{"compound": "orthorhombic SiC", "space_group": "Cmmm", "system": "at 8 GPa", "method": "DFT (LDA)", "atomic volume [Å3/atom]": 13.2, "lab value": "SiC (R3m) at ambient pressure: volume = 10.36 Å³/atom (diffraction)"}
{"compound": "rhombohedral AgSr2As", "space_group": "R-3m", "method": "WC", "electron band mass [m₀]": 0.25}
{"compound": "tetragonal TaHfSi", "space_group": "P4/nmm", "method": "DFT (r2SCAN)", "atomic volume [Å3/atom]": 17.7}
{"compound": "hexagonal HfK2H6", "space_group": "P-62m", "method": "DFT (r2SCAN)", "a [Å]": 6.317, "c [Å]": 3.257, "crystal density [g cm⁻³]": 3.875, "⟨dNN⟩ [Å]": 2.137, "minimum first-shell coordination distance d_min of K [Å]": 2.643, "longest center-to-vertex distance in the K coordination polyhedron [Å]": 2.728}
{"compound": "orthorhombic SnInAu", "space_group": "Ima2", "method": "hybrid DFT (HSE06)", "atomic volume [Å3/atom]": 22.8}
{"compound": "orthorhombic ZnSiO3", "space_group": "Amm2", "method": "hybrid DFT (HSE06)", "remark": "without LO-TO splitting", "maximum zone-center phonon frequency (no LO-TO splitting) [cm-1]": 1011}
{"compound": "orthorhombic Al2AgBaSi", "space_group": "Imm2", "method": "PET-MAD-S 1.6 (machine-learned potential)", "E_f [eV atom⁻¹]": -0.31}
{"compound": "SrHOI", "space_group": "P63mc", "system": "-1% biaxial strain in the (0001) plane", "method": "DFT (r2SCAN)", "calculated band gap Eg [eV]": 4.09}
{"compound": "rhombohedral InAl3S6", "space_group": "R3", "method": "DFT (r2SCAN)", "atomic volume [Å3/atom]": 18.4}
{"compound": "tetragonal SnAlMn", "space_group": "I4mm", "method": "HISS", "c13 [GPa]": 109.5, "c33 [GPa]": 214.2, "c44 [GPa]": 136.0, "polycrystalline Poisson's ratio ν (Hill average)": 0.220, "isotropic aggregate VP [km s⁻¹]": 6.141, "vt (polycrystal) [km s⁻¹]": 3.681}
{"compound": "trigonal PtSn2Se6", "space_group": "P-31m", "method": "r2SCAN+rVV10", "atomic volume [Å3/atom]": 25.2}
{"compound": "monoclinic MnPtTe4", "space_group": "P2/m", "method": "DFT (PBEsol)", "remark": "not the ground state", "near-Fermi-level density of states (DOS, window half-width ≈ 0.2 eV) [states/eV per atom]": 0.447, "spin polarization around the Fermi energy [%]": 22.15, "maximum spin magnetic moment on a single atom [Bohr magnetons]": 3.335}
{"compound": "monoclinic Sr2As2O2S3", "space_group": "C2/m", "method": "TASK", "remark": "doubtful", "electron band mass [m₀]": 0.45}
{"compound": "trigonal Pb3Sn3Si2", "space_group": "P3m1", "system": "biaxial ε∥ = -0.5%, (0001) plane", "method": "MS1", "atomic volume [Å3/atom]": 32.9}
{"compound": "WC-type RuB", "system": "biaxial ε∥ = +1%, (10-10) plane", "method": "DFT (PBEsol)", "lowest q = 0 optical phonon frequency ν_opt (minus sign if imaginary) [cm-1]": 536.9}
{"compound": "rhombohedral KFrF2", "space_group": "R-3m", "system": "biaxial ε∥ = -2.4%, (0001) plane", "method": "CAM-B3LYP", "calculated band gap Eg [eV]": 10.09}